Simulation summary

compound, space group, case, theory, remark, result, experiment
PtAg2Cu3, P-6m2, -, EAM (force field), -, K_0 110 GPa, -
BaAg2SeTe, P3m1, -, DFT-LDA, -, theoretical min. direct gap 0.265 eV, -
Na3SH, Pm-3m, -, HSE06 hybrid DFT, -, theoretical E_gap 4.30 eV, -
LiZnP, F-43m, "biaxially strained by -3% in the (111) plane, cell otherwise fixed", DD-RSH-CAM, -, theoretical min. direct gap 2.855 eV, -
Zr3CN2, Cm, -, HSE06 hybrid DFT, doubtful: it includes the strain energy of another functional's geometry, ΔE_f -1.05 eV/atom, -
diamond (C), -, ε_biax = +1.2% in the (110) plane, r2SCAN meta-GGA, -, lowest zone-center optical phonon frequency (negative if imaginary) 1277 cm⁻¹; mean κ_lat (T = 300 K) 2097 W m-1 K-1; average κ_L at 300 K (isotopically pure) 3016 W m-1 K-1, unstrained C (Fd-3m): thermal conductivity = 2200 W/(m K) (300 K)
Y3Pd2Zn, P4/mmm, -, r2SCAN meta-GGA, -, phonon-limited basal-plane resistivity at 300 K 19.05 μΩ cm; c-axis resistivity due to electron-phonon scattering at 300 K 44.64 μΩ cm; EPC constant λ 0.406; electron MFP at 300 K 5.806 nm, -
ordered CsGaBr2.5Cl0.5, P1, -, DD-RSH-CAM, -, theoretical E_gap 5.97 eV, -
BaScPd2Ga2, P-3m1, -, r2SCAN meta-GGA, -, DOS near E_F (about ±0.2 eV) 0.708 states/eV per atom; intraband plasma frequency ω_p (isotropic average) 3.790 eV; Drude plasma frequency for light polarized in the basal plane 4.357 eV; orientationally averaged ρλ figure of merit 15.76 10⁻¹⁶ Ω m²; ρ_0λ within the basal plane 12.70 10⁻¹⁶ Ω m²; c-axis resistivity scaling figure of merit (ρ_0λ) 30.43 10⁻¹⁶ Ω m², -
ordered Ba0.5Ca0.5AgAs, P-3m1, ε_biax = -1% in the (11-20) plane, LDA+SOC, -, E_strain 1.716 meV/atom; ⟨σ_∥⟩ (tension positive) -1.206 GPa, -
Mg4Zn2S3Se3, P3m1, -, r2SCAN meta-GGA, -, conduction-band effective mass 0.22 m₀, -
Al2NP, Pmn21, ε_biax = -2% in the (001) plane, r2SCAN meta-GGA, -, theoretical min. direct gap 0.699 eV, -
ordered CrIn0.5Ga0.5O3, Pm, using the Mo2InGaO6 cell parameters, N12-SX, -, largest local spin magnetic moment μ_spin 2.795 Bohr magnetons, -
NiCu2Sn4, C2/m, -, r2SCAN+rVV10, -, volume per atom 18.7 Å^3/atom, -
MgSc2GeN4, I-42m, using the MgSc2SiN4 cell parameters, DFT-LDA, -, theoretical min. direct gap 3.013 eV, -
ordered BaSe0.8Te0.2, I4/m, using the Sr5Se4Te cell parameters, r2SCAN meta-GGA, -, mean NN distance 3.133 Å; mean distance between the barium site and the 6 closest atoms 3.184 Å, -